Simulation summary

crystal & symmetry & case & functional & remark & highest zone-center phonon [cm⁻¹] & lab value \\
\hline
Mn₇Ir & I4/mmm, tetragonal & - & PBEsol & doubtful; without LO-TO splitting & 307 & - \\
CoTeI & Pmmn, orthorhombic & +2.4% uniaxial strain parallel to [100] & rVV10 & without LO-TO splitting & 225 & - \\
V₂Ni & Fmmm, orthorhombic & - & PBEsol & without LO-TO splitting & 292 & - \\
Al₅P₂AsSb₂ & R3m, rhombohedral & (0001)-plane biaxial strain: -2% & PET-OMat-S (machine-learned potential) & without LO-TO splitting & 430 & - \\
anatase-type TaNO & - & - & r2SCAN & without LO-TO splitting & 797 & TaNO (P21/c): highest zone-centre phonon = 835 cm⁻¹ (powder, Raman at ambient conditions) \\
TaSiGe & P3₂12, trigonal & - & HSE06 & without LO-TO splitting & 369 & - \\
HfTiB₄ & P6/mmm, hexagonal & - & PET-OMAD-S (machine-learned potential) & without LO-TO splitting & 819 & - \\
Mg2SiGe2 & Cm & - & PET-OMat-S (machine-learned potential) & doubtful: it relaxed to a cell whose proportions differ from the given one's by over 8%; without LO-TO splitting & 336 & - \\
Hf₂Mo₂CN₂ & Imm2, orthorhombic & fixed Hf₂Nb₂CN₂ cell & PET-OMat-S (machine-learned potential) & without LO-TO splitting & 598 & - \\
Ga₅P₃Sb₂ & I-4m2, tetragonal & - & r2SCAN & without LO-TO splitting & 354 & - \\
Hf₂GaC & R-3m, rhombohedral & - & r2SCAN & without LO-TO splitting & 591 & - \\
AgHS & Aem2 & +1.5% biaxial strain in the (100) plane, other dimensions held & rVV10 & without LO-TO splitting & 2413 & - \\
KCuCl₂ & R-3m, rhombohedral & (0001)-plane biaxial strain: -1% & PBEsol & without LO-TO splitting & 423 & - \\
RuPtNiSi₃ & R3m, rhombohedral & - & PBEsol & without LO-TO splitting & 397 & - \\
L21 Co₂MnSb & - & - & HSE06 & without LO-TO splitting & 237 & - \\
KHCl₂ & R-3m, rhombohedral & - & SevenNet-0 (machine-learned potential) & without LO-TO splitting & 714 & - \\